Calculated properties

We ran PET-MAD-S 1.6+D3(BJ) (machine-learned potential) on InGaAl2N4 (indium gallium aluminum nitride) in Cm and found that its cell volume per atom is 11.7 Å3/atom.
Measurements on KNaSe (Pnma) find a volume of 28.00 Å³/atom (diffraction). When KNaSe (potassium sodium selenide) in F-43m is calculated with DFT (r2SCAN), the cell volume per atom is 32.3 Å3/atom.
When Si2GeO6 in C222 is calculated with DFT (PBEsol), the cell volume per atom is 14.9 Å3/atom.
When Fe7Co5NiPt intermetallic in Amm2 is calculated with EAM (force field), the cell volume per atom is 11.4 Å3/atom.
Experimentally, CrN (Fm-3m) has a volume of 8.92 Å³/atom (diffraction). When chromium nitride in P-6m2 is calculated with SevenNet-0 (machine-learned potential), the cell volume per atom is 8.1 Å3/atom.
In the lab, V2O3 (R-3c) shows a volume of 9.86 Å³/atom (diffraction). We ran PET-OMat-S (machine-learned potential) on rhombohedral vanadium sesquioxide (remark: doubtful: it relaxed to a cell whose proportions differ from the given one's by over 8%) and found that its cell volume per atom is 10.7 Å3/atom.
When thallium tetrachlorozincate in P2_1 is calculated with AM05, the cell volume per atom is 28.6 Å3/atom.
When AlBP2 in P-4m2 is calculated with DFT (PBEsol), the cell volume per atom is 15.7 Å3/atom.